DFT results

formula & symmetry & case & functional & result & measured \\
\hline
trigonal SrRu2O6 & P-31m & u: 5.0, j: 0.89, double counting: following, kelvin: 600 & PBEsol+DMFT at 600 K with U = 5 eV and J = 0.89 eV, paramagnetic & band gap of the paramagnetic state from DMFT 1.1 eV; largest dynamically screened local magnetic moment along a single axis in the paramagnetic phase (DMFT) 2.5 Bohr magnetons; largest equal-time local moment ⟨m_z²⟩^(1/2) from dynamical mean-field theory (DMFT) 2.78 Bohr magnetons & SrRu2O6 (P-31m): band gap 0.4 eV (single crystal, 10 K, Ru L3 RIXS) \\
HTT La2NiO4 & - & double counting: following, kelvin: 600 & PBEsol+DMFT at 600 K, paramagnetic & band gap of the paramagnetic state from DMFT 0.9 eV; largest dynamically screened local magnetic moment along a single axis in the paramagnetic phase (DMFT) 1.8 Bohr magnetons; largest equal-time local moment ⟨m_z²⟩^(1/2) from dynamical mean-field theory (DMFT) 1.89 Bohr magnetons & La2NiO4 (K2NiF4 type, I4/mmm): band gap 4.0 eV \\
WCoB & Pnma & double counting: fixed, kelvin: 600 & PBEsol+DMFT at 600 K with a fixed double counting, paramagnetic & band gap of the paramagnetic state from DMFT 0.0 eV; DMFT quasiparticle mass enhancement m*/m_b 1.2; γ_DMFT per f.u. 1.8 mJ/(mol K²); largest dynamically screened local magnetic moment along a single axis in the paramagnetic phase (DMFT) 0.1 Bohr magnetons; largest equal-time local moment ⟨m_z²⟩^(1/2) from dynamical mean-field theory (DMFT) 1.44 Bohr magnetons & - \\
cubic LiRh2O4 & Fd-3m & double counting: following, kelvin: 600 & PBEsol+DMFT at 600 K, paramagnetic & band gap of the paramagnetic state from DMFT 0.0 eV; DMFT quasiparticle mass enhancement m*/m_b 1.4; γ_DMFT per f.u. 29.7 mJ/(mol K²); largest dynamically screened local magnetic moment along a single axis in the paramagnetic phase (DMFT) 0.3 Bohr magnetons; largest equal-time local moment ⟨m_z²⟩^(1/2) from dynamical mean-field theory (DMFT) 1.22 Bohr magnetons & - \\
rhombohedral manganese(III) fluoride & R-3 & u: 5.5, double counting: following, kelvin: 600 & PBEsol+DMFT at 600 K with U = 5.5 eV, paramagnetic & band gap of the paramagnetic state from DMFT 3.8 eV; largest dynamically screened local magnetic moment along a single axis in the paramagnetic phase (DMFT) 4.8 Bohr magnetons; largest equal-time local moment ⟨m_z²⟩^(1/2) from dynamical mean-field theory (DMFT) 4.84 Bohr magnetons & - \\
triclinic K3RhO3 & P-1 & double counting: following, kelvin: 1200 & PBEsol+DMFT at 1200 K, paramagnetic & band gap of the paramagnetic state from DMFT 0.4 eV; largest dynamically screened local magnetic moment along a single axis in the paramagnetic phase (DMFT) 1.7 Bohr magnetons; largest equal-time local moment ⟨m_z²⟩^(1/2) from dynamical mean-field theory (DMFT) 1.96 Bohr magnetons & - \\
hexagonal W3Mn3Be2B & P-62m & double counting: fixed, kelvin: 600 & PBEsol+DMFT at 600 K with a fixed double counting, paramagnetic & band gap of the paramagnetic state from DMFT 0.0 eV; DMFT quasiparticle mass enhancement m*/m_b 1.2; γ_DMFT per f.u. 3.3 mJ/(mol K²); largest dynamically screened local magnetic moment along a single axis in the paramagnetic phase (DMFT) 0.1 Bohr magnetons; largest equal-time local moment ⟨m_z²⟩^(1/2) from dynamical mean-field theory (DMFT) 1.85 Bohr magnetons & - \\
tetragonal Mn2Ge & I4/mmm & double counting: fixed, kelvin: 600 & PBEsol+DMFT at 600 K with a fixed double counting, paramagnetic & band gap of the paramagnetic state from DMFT 0.0 eV; largest dynamically screened local magnetic moment along a single axis in the paramagnetic phase (DMFT) 3.3 Bohr magnetons; largest equal-time local moment ⟨m_z²⟩^(1/2) from dynamical mean-field theory (DMFT) 3.48 Bohr magnetons & - \\
hexagonal NiTa3S6 & P6_3/mcm & double counting: fixed, kelvin: 600 & PBEsol+DMFT at 600 K with a fixed double counting, paramagnetic & band gap of the paramagnetic state from DMFT 0.0 eV; DMFT quasiparticle mass enhancement m*/m_b 1.7; γ_DMFT per f.u. 35.9 mJ/(mol K²); largest dynamically screened local magnetic moment along a single axis in the paramagnetic phase (DMFT) 0.6 Bohr magnetons; largest equal-time local moment ⟨m_z²⟩^(1/2) from dynamical mean-field theory (DMFT) 1.10 Bohr magnetons & NiTa3S6 (P6322): band gap 0 eV (metallic, no gap) \\
2H-barium manganite & P6_3/mmc & double counting: following, kelvin: 600 & PBEsol+DMFT at 600 K, paramagnetic & band gap of the paramagnetic state from DMFT 1.4 eV; largest dynamically screened local magnetic moment along a single axis in the paramagnetic phase (DMFT) 2.9 Bohr magnetons; largest equal-time local moment ⟨m_z²⟩^(1/2) from dynamical mean-field theory (DMFT) 3.10 Bohr magnetons & - \\
La2Mn2Si2C & C2/m & double counting: fixed, kelvin: 600 & PBEsol+DMFT at 600 K with a fixed double counting, paramagnetic & band gap of the paramagnetic state from DMFT 0.0 eV; DMFT quasiparticle mass enhancement m*/m_b 3.2; γ_DMFT per f.u. 45.2 mJ/(mol K²); largest dynamically screened local magnetic moment along a single axis in the paramagnetic phase (DMFT) 1.8 Bohr magnetons; largest equal-time local moment ⟨m_z²⟩^(1/2) from dynamical mean-field theory (DMFT) 2.64 Bohr magnetons & - \\
orthorhombic MgAlCrO4 & Imma & double counting: following, kelvin: 1200 & PBEsol+DMFT at 1200 K, paramagnetic & band gap of the paramagnetic state from DMFT 3.3 eV; largest dynamically screened local magnetic moment along a single axis in the paramagnetic phase (DMFT) 2.9 Bohr magnetons; largest equal-time local moment ⟨m_z²⟩^(1/2) from dynamical mean-field theory (DMFT) 3.08 Bohr magnetons & - \\
YFe4Co4Ni4 & I4/mmm & double counting: fixed, kelvin: 600 & PBEsol+DMFT at 600 K with a fixed double counting, paramagnetic & band gap of the paramagnetic state from DMFT 0.0 eV; largest dynamically screened local magnetic moment along a single axis in the paramagnetic phase (DMFT) 2.3 Bohr magnetons; largest equal-time local moment ⟨m_z²⟩^(1/2) from dynamical mean-field theory (DMFT) 2.63 Bohr magnetons & - \\
hexagonal TiCrGeC & P6_3mc & double counting: fixed, kelvin: 600 & PBEsol+DMFT at 600 K with a fixed double counting, paramagnetic & band gap of the paramagnetic state from DMFT 0.0 eV; DMFT quasiparticle mass enhancement m*/m_b 1.3; γ_DMFT per f.u. 5.6 mJ/(mol K²); largest dynamically screened local magnetic moment along a single axis in the paramagnetic phase (DMFT) 0.4 Bohr magnetons; largest equal-time local moment ⟨m_z²⟩^(1/2) from dynamical mean-field theory (DMFT) 2.00 Bohr magnetons & - \\
Ti6Mn7H3 & R32 & u: 5.6, double counting: fixed, kelvin: 600 & PBEsol+DMFT at 600 K with U = 5.6 eV and a fixed double counting, paramagnetic & band gap of the paramagnetic state from DMFT 0.0 eV; DMFT quasiparticle mass enhancement m*/m_b 2.1; γ_DMFT per f.u. 113.2 mJ/(mol K²); largest dynamically screened local magnetic moment along a single axis in the paramagnetic phase (DMFT) 1.2 Bohr magnetons; largest equal-time local moment ⟨m_z²⟩^(1/2) from dynamical mean-field theory (DMFT) 2.46 Bohr magnetons & - \\
monoclinic lithium nickel oxide & P2_1/c & double counting: following, kelvin: 600 & PBEsol+DMFT at 600 K, paramagnetic & band gap of the paramagnetic state from DMFT 0.4 eV; largest dynamically screened local magnetic moment along a single axis in the paramagnetic phase (DMFT) 1.0 Bohr magnetons; largest equal-time local moment ⟨m_z²⟩^(1/2) from dynamical mean-field theory (DMFT) 1.34 Bohr magnetons & LiNiO2 (R-3m): band gap 0.4 eV (powder) \\
rhombohedral Rb3Mn2O8 & R-3m & double counting: following, kelvin: 600 & PBEsol+DMFT at 600 K, paramagnetic & band gap of the paramagnetic state from DMFT 0.0 eV; DMFT quasiparticle mass enhancement m*/m_b 1.3; γ_DMFT per f.u. 50.1 mJ/(mol K²); largest dynamically screened local magnetic moment along a single axis in the paramagnetic phase (DMFT) 0.5 Bohr magnetons; largest equal-time local moment ⟨m_z²⟩^(1/2) from dynamical mean-field theory (DMFT) 1.81 Bohr magnetons & - \\
monoclinic Na2MnRuO4 & C2/m & double counting: following, kelvin: 1200 & PBEsol+DMFT at 1200 K, paramagnetic & band gap of the paramagnetic state from DMFT 0.4 eV; largest dynamically screened local magnetic moment along a single axis in the paramagnetic phase (DMFT) 4.8 Bohr magnetons; largest equal-time local moment ⟨m_z²⟩^(1/2) from dynamical mean-field theory (DMFT) 4.81 Bohr magnetons & - \\
tetragonal SrPd2O4 & I4_1/a & double counting: following, kelvin: 600 & PBEsol+DMFT at 600 K, paramagnetic & band gap of the paramagnetic state from DMFT 0.0 eV; DMFT quasiparticle mass enhancement m*/m_b 1.2; γ_DMFT per f.u. 13.5 mJ/(mol K²); largest dynamically screened local magnetic moment along a single axis in the paramagnetic phase (DMFT) 0.2 Bohr magnetons; largest equal-time local moment ⟨m_z²⟩^(1/2) from dynamical mean-field theory (DMFT) 1.15 Bohr magnetons & - \\
tetragonal TiVO4 & I-4m2 & double counting: following, kelvin: 600 & PBEsol+DMFT at 600 K, paramagnetic & band gap of the paramagnetic state from DMFT 0.0 eV; largest dynamically screened local magnetic moment along a single axis in the paramagnetic phase (DMFT) 0.9 Bohr magnetons; largest equal-time local moment ⟨m_z²⟩^(1/2) from dynamical mean-field theory (DMFT) 1.54 Bohr magnetons & - \\
ε-iron oxyhydroxide & - & double counting: following, kelvin: 600 & PBEsol+DMFT at 600 K, paramagnetic & band gap of the paramagnetic state from DMFT 4.0 eV; largest dynamically screened local magnetic moment along a single axis in the paramagnetic phase (DMFT) 4.7 Bohr magnetons; largest equal-time local moment ⟨m_z²⟩^(1/2) from dynamical mean-field theory (DMFT) 4.74 Bohr magnetons & - \\
corundum-type Ti2O3 & R-3c & double counting: fixed, kelvin: 600 & PBEsol+DMFT at 600 K with a fixed double counting, paramagnetic & band gap of the paramagnetic state from DMFT 0.0 eV; DMFT quasiparticle mass enhancement m*/m_b 1.4; γ_DMFT per f.u. 6.8 mJ/(mol K²); largest dynamically screened local magnetic moment along a single axis in the paramagnetic phase (DMFT) 0.2 Bohr magnetons; largest equal-time local moment ⟨m_z²⟩^(1/2) from dynamical mean-field theory (DMFT) 1.35 Bohr magnetons & Ti2O3 (corundum, R-3c): band gap 0.2 eV (optical conductivity) \\
monoclinic LaTh2FeSb6 & C2 & double counting: fixed, kelvin: 600 & PBEsol+DMFT at 600 K with a fixed double counting, paramagnetic & band gap of the paramagnetic state from DMFT 0.0 eV; largest dynamically screened local magnetic moment along a single axis in the paramagnetic phase (DMFT) 2.1 Bohr magnetons; largest equal-time local moment ⟨m_z²⟩^(1/2) from dynamical mean-field theory (DMFT) 2.41 Bohr magnetons & - \\
cubic Ti4Mn3Cu & Im-3m & double counting: fixed, kelvin: 600 & PBEsol+DMFT at 600 K with a fixed double counting, paramagnetic & band gap of the paramagnetic state from DMFT 0.0 eV; DMFT quasiparticle mass enhancement m*/m_b 1.4; γ_DMFT per f.u. 37.3 mJ/(mol K²); largest dynamically screened local magnetic moment along a single axis in the paramagnetic phase (DMFT) 0.5 Bohr magnetons; largest equal-time local moment ⟨m_z²⟩^(1/2) from dynamical mean-field theory (DMFT) 1.98 Bohr magnetons & - \\
tetragonal CuCo3Se4 & I-42m & double counting: fixed, kelvin: 600 & PBEsol+DMFT at 600 K with a fixed double counting, paramagnetic & band gap of the paramagnetic state from DMFT 0.0 eV; DMFT quasiparticle mass enhancement m*/m_b 2.9; γ_DMFT per f.u. 67.8 mJ/(mol K²); largest dynamically screened local magnetic moment along a single axis in the paramagnetic phase (DMFT) 1.3 Bohr magnetons; largest equal-time local moment ⟨m_z²⟩^(1/2) from dynamical mean-field theory (DMFT) 1.89 Bohr magnetons & - \\
monoclinic CoPt2Se4 & C2/m & double counting: fixed, kelvin: 600 & PBEsol+DMFT at 600 K with a fixed double counting, paramagnetic & band gap of the paramagnetic state from DMFT 0.0 eV; DMFT quasiparticle mass enhancement m*/m_b 2.9; γ_DMFT per f.u. 39.3 mJ/(mol K²); largest dynamically screened local magnetic moment along a single axis in the paramagnetic phase (DMFT) 1.2 Bohr magnetons; largest equal-time local moment ⟨m_z²⟩^(1/2) from dynamical mean-field theory (DMFT) 1.73 Bohr magnetons & - \\
rhombohedral manganese(III) oxide & R-3 & u: 6.8, double counting: following, kelvin: 600 & PBEsol+DMFT at 600 K with U = 6.8 eV and no U on the anions, paramagnetic & band gap of the paramagnetic state from DMFT 1.8 eV; largest dynamically screened local magnetic moment along a single axis in the paramagnetic phase (DMFT) 4.7 Bohr magnetons; largest equal-time local moment ⟨m_z²⟩^(1/2) from dynamical mean-field theory (DMFT) 4.75 Bohr magnetons & Mn2O3 (ζ, perovskite, P-1): band gap 0.45 eV (direct) \\
trigonal LaFeBr & P-3m1 & double counting: following, kelvin: 600 & PBEsol+DMFT at 600 K, paramagnetic & band gap of the paramagnetic state from DMFT 0.0 eV; DMFT quasiparticle mass enhancement m*/m_b 2.3; γ_DMFT per f.u. 19.1 mJ/(mol K²); largest dynamically screened local magnetic moment along a single axis in the paramagnetic phase (DMFT) 1.0 Bohr magnetons; largest equal-time local moment ⟨m_z²⟩^(1/2) from dynamical mean-field theory (DMFT) 2.10 Bohr magnetons & - \\
orthorhombic Ba2La2Mn4O11 & Cmmm & double counting: fixed, kelvin: 600 & PBEsol+DMFT at 600 K with a fixed double counting, paramagnetic & band gap of the paramagnetic state from DMFT 0.4 eV; largest dynamically screened local magnetic moment along a single axis in the paramagnetic phase (DMFT) 3.8 Bohr magnetons; largest equal-time local moment ⟨m_z²⟩^(1/2) from dynamical mean-field theory (DMFT) 3.95 Bohr magnetons & - \\
tetragonal TaFe3 & P-4m2 & double counting: fixed, kelvin: 600 & PBEsol+DMFT at 600 K with a fixed double counting, paramagnetic & band gap of the paramagnetic state from DMFT 0.0 eV; largest dynamically screened local magnetic moment along a single axis in the paramagnetic phase (DMFT) 2.2 Bohr magnetons; largest equal-time local moment ⟨m_z²⟩^(1/2) from dynamical mean-field theory (DMFT) 2.57 Bohr magnetons & - \\
Lu6Co6Ni16Al & Fm-3m & double counting: fixed, kelvin: 600 & PBEsol+DMFT at 600 K with a fixed double counting, paramagnetic & band gap of the paramagnetic state from DMFT 0.0 eV & - \\
FeAlRh2O6 & P-6m2 & double counting: following, kelvin: 600 & PBEsol+DMFT at 600 K, paramagnetic & band gap of the paramagnetic state from DMFT 2.0 eV; largest dynamically screened local magnetic moment along a single axis in the paramagnetic phase (DMFT) 4.6 Bohr magnetons; largest equal-time local moment ⟨m_z²⟩^(1/2) from dynamical mean-field theory (DMFT) 4.66 Bohr magnetons & - \\